Task: estimate the r2SCAN result for ScZrIn6 (P4/mmm).
Answer: mass density 7.620 g cm⁻³, average nearest-neighbor distance 3.162 angstrom, length of lattice vector a 6.345 angstrom, c 4.466 angstrom and average Sc-site bond length (12 nearest neighbors) 3.164 angstrom

Task: estimate the OFR2 result for CaScS2 (R-3m).
Answer: heat of formation -2.14 eV/atom

Task: estimate the PET-OMat-S (machine-learned potential) result for Y3Si (Pm-3m).
Answer: heat of formation -0.24 eV/atom

Q: What does PBEsol give for CaPtGeSi2 (I4mm) (on the lattice of CaNiGeSi2)?
A: The lowest optical-branch frequency at the BZ center (negative for an imaginary mode) is 98.30 cm-1.

Task: estimate the WC result for GaBP2 (P-4m2) (-1% uniaxial strain along [001]).
Answer: calculated smallest direct gap 0.597 eV

Q: What does r2SCAN give for ordered Ga0.2Al0.8Sb (Cm)?
A: The average volume per atom is 29.3 A^3/atom.

Q: What does PBEsol give for ScIn2Te2S2 (Cm)?
A: The N(E) within ~0.4 eV of EF is 0.350 states/eV per atom, the highest zone-center phonon frequency of the computed cell is 264.8 cm-1 and the mixing energy relative to Sc3Te2S2 and In3Te2S2 in the C2/m structure is 48.18 meV/atom.

Q: What does PBEsol give for K2NiF4-type Ca2SiO4 (+2% biaxial strain in the (100) plane)?
A: The average volume per atom is 10.8 A^3/atom.
In experiments on unstrained Ca2SiO4 (P21/c), the volume is 14.02 Å³/atom (298 K, diffraction).